UGeS (P4/nmm): calculated and measured properties

### Density
| source | value | notes |
|---|---|---|
| r2SCAN | 8.97 g/cm³ | calculated |
| PBEsol | 10.13 g/cm³ | calculated |
| experiment | 9.43 g/cm³ | tetragonal, X-ray density |

### Lattice constant c
| source | value | notes |
|---|---|---|
| PBEsol | 7.949 Å | calculated |
| experiment | 8.323 Å | PbFCl type, X-ray powder diffraction |
| experiment | 8.305 Å | tetragonal |

### Volume
| source | value | notes |
|---|---|---|
| HSE06 | 20.57 Å³/atom | calculated |
| HSEsol | 20 Å³/atom | calculated |
| MACE-MPA-0 (machine-learned potential) | 19.6 Å³/atom | calculated |
| r2SCAN | 21.15 Å³/atom | calculated |
| PBEsol | 18.73 Å³/atom | calculated |
| rVV10 | 20.87 Å³/atom | calculated |
| experiment | 20.11 Å³/atom | diffraction |

### Lattice constant a
| source | value | notes |
|---|---|---|
| PBEsol | 3.76 Å | calculated |
| experiment | 3.82 Å | X-ray powder diffraction |